1. cubic TiV4Mo (space group F-43m, cubic), under uniaxial strain of +1.6% in the [001] direction, other dimensions fixed: PBEsol density of states N(E) averaged over approximately EF ± 0.2 eV 1.367 states/eV per atom, elastic strain energy 2.517 meV atom⁻¹, σ_uniaxial (tensile > 0) 3.810 GPa
2. rhombohedral Li4AgInSn2 (space group R-3m, rhombohedral): PET-OMat-S (machine-learned potential) G_Hill 13.35 GPa, Hill Young's modulus EH 35.77 GPa, stiffness matrix element C11 72.37 GPa, stiffness matrix element C12 25.31 GPa, stiffness matrix element C13 14.16 GPa, stiffness matrix element C33 83.14 GPa
3. cubic ThLa (space group Pm-3m, cubic): r2SCAN+SOC density of states N(E) averaged over approximately EF ± 0.2 eV 2.110 states/eV per atom, average vF 3.294 10⁵ m/s
4. orthorhombic SnSi2CGe2 (space group Imm2, orthorhombic): PBEsol heat of formation 0.36 eV atom⁻¹
5. monoclinic ordered Sn0.25Ge0.75S (space group Pm, monoclinic), [100] axis strained uniaxially by +1%: PBEsol V/N 20.8 Å3/atom
6. rhombohedral Li2TaNbO6 (space group R3, rhombohedral): mBJ (remark: doubtful) average electron effective mass 1.72 m₀
7. hexagonal CdSe, [0001] axis strained uniaxially by +3%: PBEsol calculated band-gap energy 0.42 eV; vs measured: unstrained CdSe (wurtzite, P63mc): band gap = 1.75 eV (300 K)
8. tetragonal LiAg6Cd (space group P4/mmm, tetragonal): PET-OMat-S (machine-learned potential) stiffness matrix element C44 31.87 GPa
9. w-BN: PW91 lowest optical-branch frequency at the BZ center (negative for an imaginary mode) 478.4 cm-1
10. rhombohedral Li2MgMn3O8 (space group R-3m, rhombohedral), [0001] axis strained uniaxially by -1.2%: r2SCAN maximum spin magnetic moment on a single atom 2.869 μ_B; vs measured: unstrained Li2MgMn3O8 (cation-ordered cubic spinel, P4332): ordered moment = 3 μB (powder, for Mn, 1.8 K, SQUID magnetisation isotherm up to 7 T)
11. trigonal ordered Mg0.5Zn0.5O (space group P3m1, trigonal): PBE unit-cell edge length a 3.298 Å, lattice parameter c 5.203 Å, volumetric mass density 4.122 g/cc, mean nearest-neighbour (NN) spacing 1.995 Å, shortest Zn–X distance (X in the first shell) 2.005 Å, distance from Zn to its farthest first-shell neighbor 2.006 Å
12. trigonal In2GaAlSb4 (space group P3m1, trigonal): TPSS density of states N(E) averaged over approximately EF ± 0.2 eV 0.024 states/eV per atom